Computed values

* trigonal Ca₃Zn₅S₇Se in P3m1: DD-r2SCANH calculated bandgap 3.19 eV
* Ta3NbNi4Ga4 in P-43m: HSE06 calculated bandgap 0.35 eV
* cubic Ga₄Sb₃P in P4̄3m, uniaxially strained by -1.5% along [111]: LAK calculated bandgap 0.28 eV
* Cs2MgI2Cl2 in I4/mmm, -1.5% uniaxial strain along [100]: HSE06 calculated bandgap 4.48 eV
* orthorhombic Zn₂BrCl₃ in Fmm2: HSE06+D3(BJ) calculated bandgap 4.94 eV
* monoclinic CuI in C2/m: r2SCAN+D3(BJ) calculated bandgap 2.02 eV [experiment: CuI (F-43m): band gap 2.95 eV]
* cubic TiNb₂ in Fd3̄m: PBEsol+DMFT calculated bandgap 0.00 eV
* Zn2SiGeSe6 in R3: HSE06+D3(BJ) calculated bandgap 1.02 eV
* Si2S3 in R-3m: r2SCAN+rVV10 calculated bandgap 0.00 eV
* rhombohedral Be₃CdS₃Se in R3m: r²SCAN calculated bandgap 1.37 eV
* Hf2CB in I41/amd, on the lattice of Hf2CN: HSE06 calculated bandgap 0.00 eV
* Ca3IrC4 in C2/m: optB88-vdW calculated bandgap 0.00 eV
* rhombohedral MoV₂TaC₄ in R3m: optB88-vdW calculated bandgap 0.00 eV
* monoclinic BaAg₂SnS₂Se₂ in C2, (001) in-plane biaxial strain of +1%: WC calculated bandgap 0.24 eV
* trigonal WMoAl₁₀ in P312: PBEsol calculated bandgap 0.00 eV
* hexagonal TaCu₂ in P6/mmm: PBEsol calculated bandgap 0.00 eV